Simulation summary

Compound & Space group & Method & Remark & Volume per atom [Å³/atom] & lab value \\
\hline
ilmenite-type magnesium metagermanate & R$\bar{3}$, #148 & HSE06 & - & 9.7 & volume = 9.67 Å³/atom (diffraction) \\
MnCoGe & P$\bar{6}$2m, #189 & r2SCAN & doubtful: it relaxed to a cell whose proportions differ from the given one's by over 8% & 13.1 & - \\
NaCoF$_3$ & Pnma, #62 & MACE-MPA-0 (machine-learned potential) & not the ground state & 12.5 & volume = 11.83 Å³/atom (293 K, diffraction) \\
Sc4SnGeN & Cmcm & PET-MAD-S 1.6 (machine-learned potential) & - & 19.3 & - \\
In$_2$Ga$_3$AsSb$_4$ & Imm2, #44 & PBEsol & - & 29.6 & - \\
Ba$_4$AgP & P2/m, #10 & LDA & - & 43.4 & - \\
MgAgP & F$\bar{4}$3m, #216 & HSE06 & - & 19.0 & - \\
Sr$_2$CaGa$_2$P$_4$ & P1, #1 & HSE06 & - & 24.1 & - \\
Ti3Co2Si3 & Cmcm & r2SCAN & - & 13.4 & - \\
InGa4As4Sb & Imm2 & r2SCAN+D3(BJ) & - & 24.7 & - \\
In$_5$GaNP$_4$As & R3, #146 & HSE06 & - & 23.2 & - \\
In2GeS5 & P1 & HSE06 & - & 28.9 & - \\
Nb4CuGaC2 & P-6m2 & MACE-MPA-0 (machine-learned potential) & - & 14.6 & - \\
B4AlSbP2As2 & Imm2 & PBEsol & - & 14.9 & - \\
WPt3CuAg & I4/mmm & r2SCAN & - & 15.1 & - \\
HfNbSe2Te2 & Cm & rVV10 & - & 26.9 & - \\
Sc8Ir2CuAu3In2 & Pm & PBEsol & - & 18.6 & - \\
CoPd$_3$ & P4/mmm, #123 & EAM (force field) & - & 14.0 & - \\
strontium metaniobate & P$\bar{3}$1m, #162 & PBEsol & - & 14.2 & SrNb2O6 (P21/c): volume = 13.18 Å³/atom (diffraction) \\
SnCdSCl2 & Cmcm & rVV10 & - & 25.2 & - \\
ordered CdSe$_{0.25}$Te$_{0.75}$ & Amm2, #38 & r2SCAN & - & 33.6 & - \\
LaCr$_2$P$_2$ & I4/mmm, #139 & PBEsol & - & 16.4 & - \\
BaSrTl$_4$S$_4$ & P2/m, #10 & rVV10 & - & 30.9 & - \\
SrCd$_2$SbBi & Cm, #8 & PBEsol & - & 30.6 & - \\
La$_2$Pt$_2$Si$_3$Ge & Amm2, #38 & PET-OMat-S (machine-learned potential) & - & 20.1 & - \\
CuAgSiSe$_3$ & P1, #1 & r2SCAN & - & 22.6 & - \\
SrAgSbSe$_3$ & P2$_1$/m, #11 & r2SCAN & - & 26.8 & - \\
ordered W$_{0.5}$Mo$_{0.5}$S$_2$ & Cm, #8 & LDA & - & 16.9 & - \\
CdHgSSe & P3m1 & LDA & - & 26.2 & - \\
ilmenite-type calcium metastannate & - & r2SCAN+rVV10+SOC & - & 13.2 & volume = 13.29 Å³/atom (diffraction) \\
Cu$_2$Sn$_3$ & R$\bar{3}$c, #167 & LDA & - & 20.1 & - \\
LaAgSeSO$_8$ & P3m1, #156 & HSE06 & - & 16.0 & - \\